We ran PBEsol on NbRu₂ (space group P6̄m2, no. 187) and found that its lowest ω_opt(Γ) (< 0 if imaginary) is 31.26 cm^-1.
When Ta₂W (space group C2/m, no. 12) is calculated with PBEsol, the calculated energy band gap is 0.00 eV.
When HfZrMo2 (space group P4/mmm) is calculated with HISS+SOC, the volume per atom is 18.3 Å³ per atom.
We ran r²SCAN+D3(BJ) on Ta2NbMoS8 (space group Pmm2) and found that its lowest ω_opt(Γ) (< 0 if imaginary) is 22.54 cm^-1.
We ran LAK on CaNi₂GaSi (space group I4mm, no. 107) and found that its ΔH_f is -0.45 eV per atom.
We ran PET-OMat-S (machine-learned potential) on HfTaGa (space group P4/nmm, no. 129) and found that its highest Γ-point phonon frequency of the simulation cell is 213.5 cm^-1.
We ran r2SCAN on Ba₂GaO₃Br (space group P4/nmm, no. 129) and found that its ΔH_f is -2.58 eV per atom.
When CaMg₃Se₄ (space group Cm, no. 8) (P = 3 GPa) is calculated with HSE06, the calculated energy band gap is 2.80 eV.
We ran rMS-RPBEl on TaZr₂Mo₅ (space group I4/mmm, no. 139) and found that its volume per atom is 17.2 Å³ per atom.
We ran TASK on BaLuO₆I (space group P312, no. 149) and found that its calculated direct gap E_g,dir is 3.802 eV.
We ran r²SCAN-L on Sc₆Se₅S (space group P6̄2m, no. 189) and found that its volume per atom is 20.2 Å³ per atom.
When AlB2-type ZrB₂ ((101̄0)-plane biaxial strain: +0.5%) is calculated with MACE-MPA-0 (machine-learned potential) (remark: without LO-TO splitting), the highest Γ-point phonon frequency is 718 cm^-1.
We ran PBEsol on ordered Hf₀.₂₅Ti₀.₇₅N (space group Pmm2, no. 25) and found that its calculated energy band gap is 0.00 eV.
We ran r2SCAN on In₂Ga₃AlP₆ (space group Pmm2, no. 25) (remark: without LO-TO splitting) and found that its highest Γ-point phonon frequency is 441 cm^-1.
When AgGaCl₃Br (space group P1, no. 1) is calculated with r²SCAN+D3(BJ), the calculated energy band gap is 3.65 eV.
We ran PBEsol on Sc₂NiZn (space group Fm3̄m, no. 225) (remark: without LO-TO splitting) and found that its highest Γ-point phonon frequency is 246 cm^-1.
We ran PET-OMAD-S (machine-learned potential) on Ta₂O₅ (space group Cmmm, no. 65) (P = 1.5 GPa) and found that its K_0 is 228 GPa.
We ran PBEsol on ScMnPb (space group P6₃/mmc, no. 194) and found that its net magnetic moment μ is 0.88 μB per atom.
Experiment gives Cd0.25Zn0.75S (alloy, P63mc) a band gap of 3.2 eV (film, optical absorption). We ran HSE06 on ordered Cd₀.₂₅Zn₀.₇₅S (space group Amm2, no. 38) ((001)-plane biaxial strain: +1.6%) and found that its calculated direct gap E_g,dir is 2.812 eV.
We ran PBEsol on Li₂InGaSe₄ (space group I4̄, no. 82) and found that its ΔH_f is -0.86 eV per atom.
We ran rSCAN on KRbSe (space group F4̄3m, no. 216) and found that its conduction-band effective mass is 0.33 m_0.
When Rb₄BeAs₂ (space group R3̄m, no. 166) is calculated with HSE06, the calculated direct gap E_g,dir is 1.490 eV.
We ran r2SCAN on ordered Mg₀.₁₂₅Cd₀.₈₇₅S (space group P3m1, no. 156) (remark: without LO-TO splitting) and found that its highest Γ-point phonon frequency is 334 cm^-1.
When HgGa₄P₄Se (space group R3m, no. 160) is calculated with PBEsol, the elastic stiffness coefficient c13 is 41.97 GPa, the elastic stiffness coefficient c33 is 166.4 GPa, the elastic stiffness coefficient c44 is 32.48 GPa, the Poisson's ratio (Hill) is 0.277, the polycrystalline longitudinal sound velocity is 4.983 km s⁻¹ and the speed of sound (shear waves, polycrystal) is 2.767 km s⁻¹.
When Ru₃CN₂ (space group Amm2, no. 38) is calculated with vdW-DF2, the volume per atom is 12.0 Å³ per atom.
When BaSeSO₆ (space group R3, no. 146) ((0001) plane strained biaxially by +1.6%, remaining dimensions unchanged) is calculated with HSE06+D3 (remark: doubtful: a control may not isolate what it is meant to, or may not be quite as described), the lowest ω_opt(Γ) (< 0 if imaginary) is 33.51 cm^-1.
When TiPdAl (space group P6̄2m, no. 189) is calculated with HISS+SOC, the calculated energy band gap is 0.00 eV.
We ran PBEsol on In2BP3 (space group I-4m2) (-1.2% biaxial strain in the (001) plane) and found that its lowest ω_opt(Γ) (< 0 if imaginary) is 48.88 cm^-1, its average lattice thermal conductivity at 300 K is 8.561 W/(m K), its lattice thermal conductivity κ_⊥ (normal to c) at 300 K is 10.93 W/(m K) and its average lattice thermal conductivity of the isotopically pure crystal at 300 K is 8.610 W/(m K).
We ran rVV10 on In₂ZrF₆ (space group P3̄m1, no. 164) ((0001)-plane biaxial strain: -3.6%) and found that its calculated direct gap E_g,dir is 3.631 eV.
We ran PBEsol on MgCdZnSe₃ (space group P1, no. 1) and found that its conduction-band effective mass is 0.12 m_0.
As measured, unstrained AgAlS2 (I-42d) has a band gap of 3.19 eV (single crystal, 300 K, thermoreflectance). When AgAlS₂ (space group P3m1, no. 156) ((101̄0)-plane biaxial strain: -1%) is calculated with B1WC, the calculated direct gap E_g,dir is 2.998 eV.
When CaIn₄Zn₂ (space group I4/mmm, no. 139) is calculated with HSE06, the ΔH_f is -0.17 eV per atom.